| Crystal | Space group | measured | Theory | Rigidity modulus μ of the isotropic aggregate [GPa] | Tensile modulus (isotropic) [GPa] | Isotropic Poisson ratio ν | Single-crystal elastic constant C11 [GPa] | Single-crystal elastic constant C12 [GPa] | Single-crystal elastic constant C13 [GPa] |
|---|---|---|---|---|---|---|---|---|---|
| δ-NV | - | shear modulus 159 GPa (isotropic average), Young's modulus 357 GPa (NaCl type); NV (Fm-3m): Poisson's ratio 0.256 (film, VRH average of measured elastic constants), C11 533 GPa (film, line-focus acoustic microscopy); NV (cubic, Fm-3m): C12 121 GPa (epitaxial single-crystal film on MgO(001), 1.2 um thick, SAW velocity directional variation) | optB86b-vdW | 164 | 421 | 0.288 | 652 | 171 | 171 |
| spinel ZnCr2S4 | Fd-3m | - | PBE | 40.0 | 104 | 0.300 | 132 | 64.5 | 64.5 |
| chalcopyrite P2SiZn | I-42d, no. 122 | - | r2SCAN | 59.9 | 148 | 0.236 | 149 | 62.2 | 67.9 |
| skutterudite As3Co | Im-3, no. 204 | - | revPBE | 81.7 | 196 | 0.199 | 232 | 46.4 | 46.4 |
| skutterudite CeFe4P12 | - | - | optB86b-vdW | 136 | 320 | 0.174 | 361 | 65.4 | 65.4 |
| gamma-Ge3N4 | - | shear modulus 188 GPa (laser ultrasonics) | AM05 | 169 | 408 | 0.208 | 378 | 160 | 160 |
| 2H-MoSe2 | - | C11 191 GPa (single crystal, micro-Brillouin light scattering), C12 49 GPa (single crystal, micro-Brillouin light scattering) | HSE06+D3 | 53.7 | 128 | 0.190 | 220 | 47.7 | 16.5 |
| CaPtO3 | Cmcm | - | B3LYP | 76.1 | 197 | 0.291 | 363 | 87.1 | 55.2 |